DFT results

- ferroelectric orthorhombic ZrO$_{2}$(110)/In$_{2}$O$_{3}$(110) junction: r2SCAN+rVV10 work per unit area to separate the interface into two free surfaces 3.00 J/m2, closest atomic contact across the interface 2.07 Å, interfacial dipole 0.154 eV
- Zn2SnSiN4 in Pmn21: DFT-r2SCAN magnetization M 0.00 μB/atom
- LaSb(100)/SrTiO$_{3}$(110) junction: r2SCAN+rVV10 closest atomic contact across the interface 2.26 Å, interfacial dipole -0.129 eV
- NaPd4Zn8 in I4/mmm, (110) surface: DFT-r2SCAN surface energy 1.13 J/m2
- Ti$_{3}$AlN(111)/Cu(111) junction, lattice match 2: r2SCAN+rVV10 work per unit area to separate the interface into two free surfaces 3.91 J/m2, closest atomic contact across the interface 2.37 Å, contact potential V$_{c}$ -0.300 eV
- Rh(100)/LiF(100) junction: r2SCAN+rVV10 closest atomic contact across the interface 2.50 Å, interfacial dipole 1.89 eV
- H-phase Ti$_{2}$AlN: DFT-r2SCAN bulk modulus B$_{0}$ 168 GPa; vs measured: bulk modulus 169 GPa (powder, synchrotron X-ray diffraction in a diamond anvil cell to about 50 GPa)
- RuP$_{2}$(010) grown on Cu$_{2}$CdSnTe$_{4}$(101): r2SCAN+rVV10 with HSE06 band edges valence-band edge of the film above that of the substrate -0.834 eV, conduction-band edge of the film above that of the substrate -0.300 eV